formula; space group; theory; volume V after geometry optimisation with a machine-learned force field [Å3/atom]; formation energy from a machine learning potential at its own optimized geometries [eV per atom]; MLIP energy above competing phases (MLIP-relaxed structures) [meV/atom]; lab value
YInO3; R3m; the learned potential PET-MAD, at its own relaxed structure and not DFT's; 14.18; -2.829; 46; YInO3 (P63cm): volume 13.86 Å³/atom (diffraction)
Sn₂Ga₂O₇; Pm, #6; the learned potential PET-MAD, at its own relaxed structure and not DFT's; 12.93; -1.906; 59; -
Zn2TiO4; R-3; the learned potential PET-MAD, at its own relaxed structure and not DFT's; 13.74; -2.347; 46; "Zn2TiO4 (P4322): volume 10.81 Å³/atom (diffraction); Zn2TiO4 (Fd-3m): formation enthalpy -1650 kJ/mol (298 K, experimental value quoted from Kubaschewski's tables)"
IrAlO₃; R3̄, #148; the learned potential PET-MAD, at its own relaxed structure and not DFT's; 9.86; -1.777; 301; -
W₃Zn₈O₁₄; P1, #1; the learned potential PET-MAD, at its own relaxed structure and not DFT's; 11.78; -1.752; 78; -
Pd₂Lu; P3₁12, #151; the learned potential PET-MAD, at its own relaxed structure and not DFT's; 17.93; -0.883; 90; -
ZnCN₂; R3̄m, #166; the learned potential PET-MAD, at its own relaxed structure and not DFT's; 10.55; -0.113; 49; ZnCN2 (I-42d): volume 13.16 Å³/atom (293 K, diffraction)
Sn₂AuSiAs₃; P1, #1; the learned potential PET-MAD, at its own relaxed structure and not DFT's; 26.46; 0.021; 117; -
K₃Si₂N₃; P1̄, #2; the learned potential PET-MAD, at its own relaxed structure and not DFT's; 34.13; -0.685; 170; -
Os₃U₂Si; P6₃/mmc, #194; the learned potential PET-OMATPES, at its own relaxed structure and not DFT's; 16.76; -0.460; 16; -
Cr₁₁Si₈; Pnma, #62; the learned potential PET-OMATPES, at its own relaxed structure and not DFT's; 12.09; -0.326; 10; -
InHfPSe6; P21/c; the learned potential PET-MAD, at its own relaxed structure and not DFT's; 29.85; -0.593; 172; -
Zn3Ga2N4; P63/mmc; the learned potential PET-MAD, at its own relaxed structure and not DFT's; 11.56; -0.256; 63; -
Ag₂SiSe₃; Imm2, #44; the learned potential PET-MAD, at its own relaxed structure and not DFT's; 24.54; -0.299; 56; -
Cu3P2; R3m; the learned potential PET-MAD, at its own relaxed structure and not DFT's; 15.16; 0.035; 147; -
Y₇Si₃; P6₃mc, #186; the learned potential PET-MAD, at its own relaxed structure and not DFT's; 26.89; -0.626; 13; -
TiZrGe₂N₅; Pmc2₁, #26; the learned potential PET-MAD, at its own relaxed structure and not DFT's; 11.05; -0.698; 297; -
SnNiCaN₂; P2₁/c, #14; the learned potential PET-OMATPES, at its own relaxed structure and not DFT's; 14.41; -0.219; 281; -
Ga; I4/mmm; the learned potential PET-MAD, at its own relaxed structure and not DFT's; 19.69; 0.047; 47; Ga (Cmcm): volume 18.63 Å³/atom (220 K, diffraction)
Pt₃Ti₂; Immm, #71; the learned potential PET-MAD, at its own relaxed structure and not DFT's; 15.43; -0.990; 33; -
La₂SbO₅; P6₃mc, #186; the learned potential PET-MAD, at its own relaxed structure and not DFT's; 14.95; -2.832; 163; -
Cu₂Si; Cmcm, #63; the learned potential PET-MAD, at its own relaxed structure and not DFT's; 11.90; 0.019; 88; -
Zn₄Ir; C2/m, #12; the learned potential PET-MAD, at its own relaxed structure and not DFT's; 14.17; -0.204; 75; -
HfAg2; I4/mmm; the learned potential PET-MAD, at its own relaxed structure and not DFT's; 18.43; -0.006; 67; -